Computed values

Compound; Symmetry; System; experimental value; Method; Remark; Result
ZnCdMgO3; P21/m; neutral oxygen self-interstitial, 24-atom simulation cell; -; HSE06@PBE; -; "calculated widest gap in the density of states around EF 2.726 eV; calculated energy gap between occupied and unoccupied states 2.726 eV"
ordered Sn0.5GeSi1.5N4; Pm; neutral silicon antisite on the germanium site (site 1 of 2), 42-atom simulation cell; -; PBE0; -; "calculated widest gap in the density of states around EF 4.549 eV; calculated energy gap between occupied and unoccupied states 4.549 eV"
NiO; R-3m; nickel-site iron, substituted fraction x = 1/14; undoped NiO (R-3m): band gap 4.0 eV (powder, O K-edge x-ray emission and absorption); DFT-PBEsol; doubtful: the moment doesn't fit the electron count, so bands are partly filled on this k-mesh; "calculated widest gap in the density of states around EF 0.722 eV; calculated energy gap between occupied and unoccupied states 0.000 eV"
alpha-cristobalite SiO2; P41212; neutral Si vacancy, 24-atom cell; undoped SiO2 (phase not stated): band gap 9.0 eV (300 K); DFT-PBEsol; -; "calculated widest gap in the density of states around EF 3.812 eV; calculated energy gap between occupied and unoccupied states 0.908 eV"
Al2Ga3InP6; P3m1; neutral indium antisite on the gallium site (site 2 of 3), 36-atom simulation cell; -; DFT-HSE06; -; "calculated widest gap in the density of states around EF 1.851 eV; calculated energy gap between occupied and unoccupied states 1.851 eV"
ordered Ge0.75Si0.25; R3m; -; -; DFT-PBEsol; -; "calculated widest gap in the density of states around EF 0.300 eV; calculated energy gap between occupied and unoccupied states 0.300 eV"
ordered Ba0.5Sr0.5HfO3; Cmmm; neutral oxygen vacancy (site 1 of 2), 30-atom simulation cell; -; optB88-vdW; -; "calculated widest gap in the density of states around EF 2.705 eV; calculated energy gap between occupied and unoccupied states 0.664 eV"
Cd3SSe2; Cm; neutral cadmium vacancy (site 1 of 6), 36-atom simulation cell; -; DFT-HSE06; -; "calculated widest gap in the density of states around EF 1.347 eV; largest single-site spin moment (m_max) 0.269 μ_B"
Ag2NaBr2I; P3m1; neutral iodine vacancy, 24-atom simulation cell; -; DFT-HSE06; -; "calculated widest gap in the density of states around EF 1.292 eV; calculated energy gap between occupied and unoccupied states 0.000 eV"
Al3InO6; R3; neutral O vacancy (4-fold site), 40-atom cell; -; DFT-r2SCAN; -; "calculated widest gap in the density of states around EF 3.242 eV; calculated energy gap between occupied and unoccupied states 3.242 eV"
YSc2In3N6; Cm; neutral In vacancy (site 2 of 3), 24-atom cell; -; HSE06+D3(BJ); -; "calculated widest gap in the density of states around EF 1.575 eV; calculated energy gap between occupied and unoccupied states 0.000 eV; largest single-site spin moment (m_max) 0.449 μ_B"
Pb2SeTe; R-3m; neutral O interstitial, 28-atom cell; undoped PbSe0.5Te0.5 (alloy, Fm-3m): band gap 0.3 eV (300 K, optical gap); HSE06@PBE; -; "calculated widest gap in the density of states around EF 0.845 eV; calculated energy gap between occupied and unoccupied states 0.845 eV"